First-principles data

| Compound | Space group | experiment | Theory | Result |
|---|---|---|---|---|
| Li3PSe4 | Pmn2_1, orthorhombic | - | DFT-PBEsol | electron effective mass 0.63 electron masses |
| ZnIn2Se4 | P-42m, tetragonal | - | PET-OMat-S (machine-learned potential) | formation energy -0.6 eV per atom |
| B2 AuMg | Pm-3m | volume 17.48 Å³/atom (diffraction) | EAM (force field) | volume 19 Å³ per atom |
| NbIrCo | P6_3/mmc, hexagonal | - | DFT (r2SCAN) | volume 14 Å³ per atom |